Computed values

A15 Ti3Ir (Pm-3n) / vdW-DF-cx / formation energy per atom -0.6 eV atom⁻¹
NaCl-type SrSe / AM05 / computed energy gap 2.1 eV; vs observed: band gap 3.81 eV (NaCl type, single crystal, 2 K, indirect, X conduction band to Gamma valence band)
Ni / optB86b-vdW / magnetic moment per atom 0.6 μB/atom; vs observed: saturation moment per atom 0.604 μB (fcc, 0 K)
cyanospinel K2CdC4N4 / MS2 / unit-cell parameter a 12.894 angstrom; vs observed: a = 12.87 Å (H1_1 (spinel type), diffraction)
rock-salt NaBr (Fm-3m) / PBE0 / effective isotropic shear modulus μ 12.2 GPa / polycrystalline Young's modulus E 30.5 GPa / isotropic Poisson's ratio 0.252 / elastic stiffness c11 41.4 GPa / elastic stiffness c12 10.0 GPa / elastic stiffness c13 10.0 GPa; vs observed: shear modulus 11.6 GPa, Young's modulus 29 GPa, Poisson's ratio 0.267 (rock salt, 300 K, Hill average of single-crystal constants, ultrasonic pulse), C11 39.7 GPa (300 K), C12 10.29 GPa (300 K)
Co3Al2Si3O12 (Ia-3d) / PBE+U (remark: in its own antiferromagnetic order) / magnetic moment per atom 0.0 μB/atom
wolframite-type MoMnO4 / PBE+D3 (remark: D3 may have made this false) / ε∞ 14.0
β-NaBH4 (P4_2/nmc) / PBE (remark: in the model cell's axes, which needn't be the real crystal's) / elastic stiffness c11 36.0 GPa / elastic stiffness c12 6.4 GPa / elastic stiffness c13 12.3 GPa / elastic stiffness c33 38.7 GPa / elastic stiffness c44 9.2 GPa / elastic stiffness c66 5.7 GPa
YbAgGe (P-62m) / vdW-DF-cx / unit-cell parameter a 7.017 angstrom / unit-cell parameter c 4.214 angstrom; vs observed: a = 7.05, c = 4.14 Å (hexagonal ZrNiAl-type, 300 K, diffraction)
GaMnFe2 (Fm-3m) / revTPSS / spin magnetic moment of Fe 0.00 μ_B / spin magnetic moment of Mn 2.21 μ_B
chalcopyrite FeCuS2 / vdW-DF3-opt2 (remark: in its own antiferromagnetic order) / magnetic moment per atom 0.0 μB/atom
Co2ZnO4 (Fd-3m) / optB88-vdW / unit-cell parameter a 8.130 angstrom; vs observed: a = 8.047 Å (spinel)